| formula | space group | system | method | remark | ω_max(Γ) [cm⁻¹] | measured |
|---|---|---|---|---|---|---|
| 2H-WSe2 | P63/mmc | +4.5% shear strain between [1-100] and [11-20] | rev-vdW-DF2 | without LO-TO splitting | 299 | unstrained WSe2 (P63/mmc): highest zone-centre phonon = 310 cm⁻¹ (resonant Raman scattering) |
| rhombohedral La1 O2 Y1 | R-3m, No. 166 | P = 4.5 GPa | r2SCAN meta-GGA | without LO-TO splitting | 592 | - |
| trigonal In1 Li1 S2 | P3m1, No. 156 | - | DFT (PBEsol) | without LO-TO splitting | 391 | In1 Li1 S2 (Pna21): highest zone-centre phonon = 400.4 cm⁻¹ (single crystal, polarized infrared reflectivity fit) |
| Ca2Zn3Se5 | R3m | - | r2SCAN meta-GGA | without LO-TO splitting | 281 | - |
| tetragonal As1 F5 O1 Rb2 | I4mm, No. 107 | ε_biax = +0.5% in the (110) plane | DFT (PBEsol) | without LO-TO splitting | 845 | - |
| Ga5N2As3 | R3m | at 3 GPa | r2SCAN meta-GGA | without LO-TO splitting | 641 | - |
| tetragonal Ni3 Sn1 | I4/mmm, No. 139 | - | HISS | without LO-TO splitting | 270 | - |
| orthorhombic Cu2 O3 Pb1 | Cmmm, No. 65 | - | r2SCAN meta-GGA | without LO-TO splitting | 578 | - |